DFT results

Compound  Symmetry  Case  Theory  Remark  Result  experimental value
Sb$_4$AlGaN$_6$  Cm, monoclinic  -  PBE+D4  -  hole mass (harmonic mean over directions) 1.855 m_e  -
NaLiAs2Se4  Cm  +2% uniaxial strain along [010]  LDA  -  hole mass (harmonic mean over directions) 0.677 m_e  -
Tl2CdSnTe4  I-42m  +0.75% uniaxial strain along [110]  MS2  -  hole mass (harmonic mean over directions) 0.447 m_e  -
PbTiO$_4$  Cmmm, orthorhombic  +2.4% biaxial strain in the (001) plane, other dimensions held  PBEsol  -  hole mass (harmonic mean over directions) 1.873 m_e  -
cubic HfO$_2$  Fm$\bar{3}$m, cubic  -  WC  -  hole mass (harmonic mean over directions) 0.713 m_e  -
Ru4GeSi3  P21  -  r2SCAN  doubtful: the gap is so narrow that the bands may be inverted  hole mass (harmonic mean over directions) 1.130 m_e  -
Sc$_3$InAlN$_5$  Cm, monoclinic  +2.4% biaxial strain in the (100) plane  PBEsol  -  hole mass (harmonic mean over directions) 0.590 m_e  -
Ga$_2$TeSe  P3m1, trigonal  -1.6% uniaxial strain along [11-20]  PBE+D3(BJ)  doubtful: the gap is so narrow that the bands may be inverted  hole mass (harmonic mean over directions) 0.118 m_e  -
Na2CrO4  Cmcm  -  LDA  -  hole mass (harmonic mean over directions) 3.237 m_e  -
MgS  P63mc  -  AM05  -  hole mass (harmonic mean over directions) 0.763 m_e  -
Cs$_3$Ca$_2$Cl$_7$  I4/mmm, tetragonal  on the lattice of Rb3Ca2Cl7  LDA  doubtful  hole mass (harmonic mean over directions) 2.101 m_e  -
Ge$_3$Si$_3$N$_8$  C2, monoclinic  +3% biaxial strain in the (001) plane  PBEsol  doubtful  hole mass (harmonic mean over directions) 1.335 m_e  -
In$_2$SeS  P$\bar{6}$m2, hexagonal  -  PBE+D3(BJ)  -  hole mass (harmonic mean over directions) 0.167 m_e; shear modulus (Hill average) 16.09 GPa; Young's modulus (Hill average) 40.62 GPa; elastic constant C11 69.32 GPa; elastic constant C12 24.18 GPa  -
HfGeSi$_2$O$_8$  P3m1, trigonal  at 4.5 GPa  GLLB-SC  -  hole mass (harmonic mean over directions) 1.954 m_e  -
Zn$_2$GeSiN$_4$  Pc, monoclinic  +1% uniaxial strain along [001]  PBEsol  -  hole mass (harmonic mean over directions) 0.718 m_e; energy relative to the unstrained cell 0.896 meV/atom; uniaxial stress, positive in tension 2.825 GPa  -
Li4SiGeO6  Cm  -  GLLB-SC  doubtful: the differences between the cells may be largely numerical noise or rounding  hole mass (harmonic mean over directions) 2.833 m_e  -
double perovskite LiLa$_2$RuO$_6$  -  -2.25% biaxial strain in the (010) plane  TPSS  -  hole mass (harmonic mean over directions) 2.206 m_e; largest spin moment on one atom 1.905 μB  unstrained LiLa2RuO6 (P21/c): ordered moment 2.2 μB (for Ru, give or take 0.2, by neutron diffraction)
Ga$_4$Se$_3$S  P3m1, trigonal  +1.2% shear strain between [11-20] and [0001]  rev-vdW-DF2  -  hole mass (harmonic mean over directions) 0.240 m_e; energy relative to the unstrained cell 0.092 meV/atom; shear stress 0.112 GPa  -
PbCdCs2I6  No. 225  -  LDA  -  hole mass (harmonic mean over directions) 0.444 m_e; shear modulus (Hill average) 9.51 GPa; Young's modulus (Hill average) 25.36 GPa; elastic constant C11 50.38 GPa; elastic constant C12 12.76 GPa  -
YNbO$_4$  P2$_1$/c, monoclinic  -2.4% uniaxial strain along [001]  revPBE  doubtful: the differences between the cells may be largely numerical noise or rounding  hole mass (harmonic mean over directions) 5.491 m_e  -
Ga$_5$AlP$_6$  Cm, monoclinic  -1% biaxial strain in the (001) plane  PBEsol  -  hole mass (harmonic mean over directions) 0.236 m_e; energy relative to the unstrained cell 2.695 meV/atom; mean in-plane stress, positive in tension -2.028 GPa  -
2H-MoTe$_2$  P6$_3$/mmc, hexagonal  +1.5% biaxial strain in the (0001) plane  optB88-vdW  -  hole mass (harmonic mean over directions) 1.190 m_e; energy relative to the unstrained cell 5.809 meV/atom; mean in-plane stress, positive in tension 2.085 GPa  -
cubic CaZrO3  Pm-3m  -  r2SCAN  doubtful  hole mass (harmonic mean over directions) 1.311 m_e  -
AsTaO$_4$  Cmmm, orthorhombic  at 4.5 GPa  RPBE  -  hole mass (harmonic mean over directions) 1.636 m_e  -